Ti2ZnAl3 [P63/mmc] by PBEsol -> V/N 15.3 A^3/atom
Te2Zr [P6_3mc], at the lattice parameters of TiTe2 by rVV10 (remark: without LO-TO splitting) -> maximum zone-center phonon frequency (no LO-TO splitting) 230 cm-1
AlCo2Fe [Fm-3m], biaxially strained by -2% in the (001) plane by r2SCAN -> D(E) averaged from about 0.2 eV below to about 0.2 eV above EF 0.259 states/eV per atom, ⟨vF⟩ 6.342 10⁵ m/s, spin polarization P close to the Fermi level 43.68 %, highest spin moment of any atom 2.931 μ_B, ΔE vs. the undeformed cell 8.475 meV per atom, average of the two in-plane principal stresses (tension taken as positive) -6.115 GPa [expt.: CoFe0.5Al0.5 (Pm-3m): ordered moment = 2.68 μB (film, 10 nm, for Fe, 300 K, XMCD sum rules)]
AlGaS6Zn3 [R3m] by r2SCAN+D3(BJ) -> enthalpy of formation -0.99 eV atom⁻¹
BaInCu2 [R3m] by r2SCAN+D3(BJ) -> V/N 24.8 A^3/atom
BaO3Zr [I4/mcm], sheared by +4.5% between the [110] and [001] axes by r2SCAN+D3(BJ)-ATM (remark: without LO-TO splitting) -> maximum zone-center phonon frequency (no LO-TO splitting) 802 cm-1 [expt.: unstrained BaO3Zr (cubic perovskite, Pm-3m): highest zone-centre phonon = 516 cm⁻¹ (single crystal, infrared reflectivity with Kramers-Kronig analysis)]
AsBiCs2Ga2O [Cm] by SevenNet-l3i5 (machine-learned potential) -> enthalpy of formation -0.69 eV atom⁻¹
In3Ti4 [P6/mmm] by SevenNet-0 (machine-learned potential) -> bulk modulus K 132 GPa
AgNiTe [P4/nmm] by r2SCAN -> D(E) averaged from about 0.2 eV below to about 0.2 eV above EF 0.540 states/eV per atom, orientationally averaged unscreened plasma frequency 4.159 eV, ħω_p,ab 4.395 eV, bare c-axis plasma frequency ωp,c 3.643 eV, orientation-averaged ρλ product 14.20 10⁻¹⁶ Ω m², ρλ perpendicular to the c-axis 12.84 10⁻¹⁶ Ω m²
AlO4V [Fd-3m] by PET-MAD-S 1.6 (machine-learned potential) -> c44 115.5 GPa, polycrystalline Poisson's ratio ν (Hill average) 0.350
SSeZn2 [P3m1] by RS-DDH -> calculated Eg 2.69 eV
AlFe8Ga2Zn [P-1] by HSEsol -> V/N 12.3 A^3/atom
Au7Ga [Fm-3m] by PET-OMat-S (machine-learned potential) -> enthalpy of formation -0.05 eV atom⁻¹
Au2Ti [I4/mmm], biaxially strained by -2.4% in the (100) plane by r2SCAN (remark: without LO-TO splitting) -> maximum zone-center phonon frequency (no LO-TO splitting) 234 cm-1
Lu2RuAgC [P4/mmm] by r2SCAN -> D(E) averaged from about 0.2 eV below to about 0.2 eV above EF 0.455 states/eV per atom, orientationally averaged unscreened plasma frequency 4.408 eV, ħω_p,ab 3.659 eV, bare c-axis plasma frequency ωp,c 5.615 eV, orientation-averaged ρλ product 15.22 10⁻¹⁶ Ω m², ρλ perpendicular to the c-axis 21.62 10⁻¹⁶ Ω m²
Nb4SSe3 [P-6m2], pressurized to 15 GPa by PET-OMat-S (machine-learned potential) -> minimum optical phonon frequency ω_min at the Γ point (imaginary modes negative) 93.76 cm-1
FeMn2Sn [F-43m] by PET-OMat-S (machine-learned potential) -> V/N 13.5 A^3/atom
Rh2TaZn [I4/mmm] by r2SCAN -> V/N 14.5 A^3/atom
AsCaIZn [R-3m] by PET-OMat-S+D3(BJ) (machine-learned potential) -> bulk modulus K 33 GPa
IrPt5 [C2/m] by HSE06 -> V/N 15.0 A^3/atom
LaInCN2O2 [P3m1], on the lattice of LaYCN2O2 by HSE06 -> calculated Eg 3.23 eV
As2Bi4Se3 [P-3m1], ε = -3% along [1-100], all other strain components zero by r2SCAN -> calculated lowest direct bandgap 0.565 eV
As4Ca2SiSn [I-4] by PBEsol -> effective mass of electrons 0.53 m₀
Al4NP3 [R3m] by GFN1-xTB (tight binding) -> GH 34.72 GPa, VRH Young's modulus 89.84 GPa, c11 126.0 GPa, c12 52.68 GPa, c13 39.86 GPa, c33 137.2 GPa